Simulation summary

B2S2O9 [C2], atomically thin sheet, 2 ML
functional: rVV10
cleavage energy: 0.28 J/m²

ZnTiO3 (zinc metatitanate) [Cmc2_1], (010) facet, thickness t = 20.5 Å
functional: DFT-r2SCAN
electron affinity: 3.73 eV

KTaO3 [C2/c], neutral Ta vacancy (6-fold site), 40-atom cell
functional: DFT-PBEsol
net spin moment of the cell: 1 μB
largest spin moment on one atom: 0.176 μB

LaCoC2 [Amm2]
functional: DFT-r2SCAN
lattice constant a: 3.937 Å
lattice constant b: 4.528 Å
lattice constant c: 6.107 Å
density: 6.767 g/cm³
mean distance to the nearest neighbour: 1.876 Å
shortest distance between two atoms: 1.370 Å

FeAlF6 [P-31c], neutral Al-on-Fe antisite defect (Al(Fe)), relative to the pure elements, supercell of 48 atoms
functional: r²SCAN+rVV10
remark: doubtful: it includes the strain energy of another functional's geometry
defect formation energy: -4.79 eV

Bi3AsSe3(010) surface [P2_1/m], thickness t = 8.4 Å
functional: DFT (LDA)
ionization potential: 4.93 eV

orthorhombic Cu2GeSe3 [Imm2], Ru substituting for Cu, 1 in 10
functional: DFT-r2SCAN
lattice constant a: 4.027 Å
lattice constant b: 11.76 Å
lattice constant c: 5.532 Å
mean distance from the doped site to its 4 nearest neighbours: 2.367 Å
change in volume per atom: 1.170 %

Zn7Ga3 [P-1], neutral Ga-on-Zn antisite (site 3 of 4), 30-atom cell, Zn-rich
functional: r²SCAN+SOC
remark: doubtful: it includes the strain energy of another functional's geometry
defect formation energy: -0.03 eV

CuMn2Se4 [Fd-3m], neutral Se-on-Cu antisite defect (Se(Cu)), 28 atoms per supercell
functional: DFT-r2SCAN
density of states within about 0.4 eV of the Fermi level: 0.349 states/eV per atom
spin polarisation near the Fermi level: 89.18 %
net spin moment of the cell: 29 μB
largest spin moment on one atom: 3.931 μB

Ga2GeO5 [Pnnm]
functional: DFT (LDA)
remark: doubtful: it includes the strain energy of another functional's geometry
energy of formation: -2.02 eV per atom

SrTiSn3 [P63/mmc]
functional: r²SCAN+SOC
remark: doubtful: it includes the strain energy of another functional's geometry
energy of formation: -0.46 eV per atom

K2NiO2 [I4/mmm], (110) surface, 5.5 Å film
functional: DFT-r2SCAN
ionization potential: 4.27 eV

ordered Hf0.25Zr0.25Ti0.5S2 [C2/m], atomically thin sheet, 2 ML
functional: DFT-r2SCAN
remark: doubtful
mean electron mass: 0.48 electron masses

TiS (titanium(II) sulfide) [P6_3/mmc]
functional: r²SCAN-L
density of states within about 0.4 eV of the Fermi level: 0.655 states/eV per atom

SrRhGa [P4/nmm], (100) surface, 4.4 Å film
functional: DFT-HSE06
theoretical band gap: 0.00 eV

Cd2Hg3Zn2Te7 [Cm], neutral vacant Te site (Vac(Te)) (site 2 of 7), relative to the pure elements, supercell of 42 atoms
functional: DFT-PBEsol
defect formation energy: 1.47 eV

ordered Ba1.5Sr0.5Pt4GeSb3 [Fmm2]
functional: SevenNet-l3i5 (machine-learned potential)
highest zone-centre vibration of the computed cell: 170.1 cm⁻¹

YScAgCu, (110) slab, thickness of about 10 Å, with substitution of the outermost Y by Lu
functional: DFT-HSE06
density of states within about 0.2 eV of the Fermi level: 0.689 states/eV per atom

scheelite-type CaMoO4 [I41/a]
functional: DFT-r2SCAN
theoretical widest gap near the Fermi level: 3.770 eV
theoretical gap between filled and empty levels: 3.770 eV
lab value: band gap 4.5 eV (tetragonal scheelite, single crystal, optical absorption)

Ti3MoC3N(11-20) surface [R3m], thickness t = 7.6 Å
functional: HSE12s
density of states within about 0.2 eV of the Fermi level: 0.269 states/eV per atom

In2SeS [Imm2], sheet, 2 layers
functional: optB86b-vdW
electron affinity: 4.78 eV

MoSSe [Pnnm], Br-for-Se substitution (Br(Se)), 1 out of 8
functional: TASK
theoretical widest gap near the Fermi level: 0.538 eV
theoretical gap between filled and empty levels: 0.000 eV
lab value: MoSSe (P3m1): band gap 1.96 eV (film, 1 layer, 13 K, scanning tunnelling spectroscopy)

MgY3C [Pm-3m], neutral vacant C site (Vac(C)), relative to the pure elements, supercell of 40 atoms
functional: DFT-HSE06
remark: doubtful: it includes the strain energy of another functional's geometry
defect formation energy: 0.96 eV

Na2ZrF6 (disodium hexafluorozirconate) [P-31m], neutral O interstitial (O(i)), relative to the pure elements, supercell of 27 atoms
functional: DFT-r2SCAN
defect formation energy: 2.83 eV